Calculated properties

With rev-vdW-DF2, we obtain for ordered MnPS1.5Se1.5 (space group R3, #146) (+3% biaxial strain parallel to (0001), zero out-of-plane strain) a maximum local spin moment of 4.197 μ_B, an E_strain of 14.09 meV per atom and a mean in-plane stress (negative in compression) of 3.408 GPa. Measurements on unstrained MnPS1.5Se1.5 (alloy, layered rhombohedral, MnPSe3 type, R-3) find an ordered moment of 4.37 μB (for Mn, 15 K, neutron magnetic PDF).
Calculations on CdSnF6 (space group R-3, #148) (+4.5% equibiaxial strain in (0001)) with PBE (remark: doubtful) yield a lattice parameter a of 5.897 Å. In experiments on unstrained CdSnF6 (R-3), a = 5.37, c = 14.47 Å (diffraction).
With PBEsol, we obtain for Ba2CaTi3O9 (space group Amm2, #38) (+1.5% equibiaxial strain in (001)) an electron effective mass m* of 0.84 m_0.
With PBE+D3(BJ), we obtain for ordered Mo0.5W0.5S2 (space group C2/m, #12) (+1% biaxial strain parallel to (100), zero out-of-plane strain) a hole eff. mass (directional harmonic avg.) of 0.654 m_0, an E_strain of 2.905 meV per atom and a mean in-plane stress (negative in compression) of 2.841 GPa.
Calculations on PtAl2 (space group I4/mmm, #139) with r2SCAN yield a DOS within ~0.2 eV of E_F of 0.224 states/eV per atom and an average Fermi velocity of 9.913 10⁵ m/s.
Calculations on Ir5Rh (space group Pmm2, #25) with r2SCAN yield a DOS within ~0.4 eV of E_F of 1.216 states/eV per atom.
With PBE, we obtain for Y2V2AlSb (space group Amm2, #38) (remark: not the ground state; doubtful: it includes the strain energy of another functional's geometry) a formation energy per atom of -0.2 eV per atom.
Calculations on A-La2O3 (+3% equibiaxial strain in (0001)) with GW (G0W0 from PBE) yield a calculated band-gap energy of 4.8 eV. When unstrained La2O3 (P-3m1) is measured, the band gap is 6.0 eV (indirect, approximate).
Calculations on a sheet of Zr2Se3S (+3% biaxial strain in its plane) with PBE yield a calculated E_g (direct) of 0.863 eV.
Calculations on SnGe2 (space group P-6m2, #187) (+2% equibiaxial strain in (0001)) with PBE yield a calculated band-gap energy of 0.0 eV.
With PBE, we obtain for AlPb2TaO6 (space group Amm2, #38) a calculated E_g (direct) of 1.705 eV.
With LDA, we obtain for NiSi (space group P213, #198) (with the lattice vectors of RuSi) a calculated band-gap energy of 0.0 eV. Measurements on unstrained NiSi (Pnma) find a band gap of 0 eV (a metal, no gap).
With PBE+D3(BJ), we obtain for laitakarite (Bi4Se3) (+3% equibiaxial strain in (11-20)) an average volume per atom of 31 Å³ per atom. Experiment gives unstrained Bi4Se3 (R-3m) a volume of 30.08 Å³/atom (diffraction).
With HSE06, we obtain for cubic perovskite PbSnO3 a calculated band-gap energy of 2.6 eV. Experiment gives PbSnO3 (Fd-3m) a band gap of 2.8 eV (powder, UV-vis diffuse reflectance).
Calculations on Co4GeSi3 (space group R3) (+2% uniaxial strain along [11-20]) with LDA yield an average volume per atom of 11 Å³ per atom.
Calculations on Na2Nb2O3S3 (space group R3, #146) with HSE06 yield a calculated E_g (direct) of 2.098 eV.
With PBEsol, we obtain for MnCl2 (space group C2/m, #12) (-2% equibiaxial strain in (001)) a total magnetic moment per atom of 0.0 μB per atom.
With EAM (force field), we obtain for Fe3CoNi8 (space group P2/m, #10) (+1.5% [001] uniaxial strain) an average volume per atom of 11 Å³ per atom.
With PBE+D3(BJ), we obtain for ordered BiSbSe1.5S0.5Te (space group Pm, #6) (shear strain of +1.5% between the [100] and [010] directions) an E_strain of 0.566 meV per atom and a tangential stress of 0.422 GPa.
With PBE, we obtain for CsB2C6 (space group Amm2, #38) (+1.6% [010] uniaxial strain) (remark: doubtful) an E_strain of 2.566 meV per atom.
With PBEsol, we obtain for In2AlAsSb2 (space group Imm2, #44) an average volume per atom of 30 Å³ per atom.
With revPBE, we obtain for Cu3Sn (space group P63/mmc, #194) (remark: doubtful: it includes the strain energy of another functional's geometry) a formation energy per atom of 0.0 eV per atom. Experiment gives Cu3Sn (ε) a formation enthalpy of -31 kJ/mol, or -0.081 eV/atom (298 K).
Calculations on Sr2CdInBi4 (space group I-4m2, #119) with LDA yield a formation energy per atom of -0.5 eV per atom.
Calculations on ordered Ta0.5Nb0.5P (space group P-6m2, #187) with PET-MAD-S 1.6 (machine-learned potential) yield an incompressibility of 170 GPa.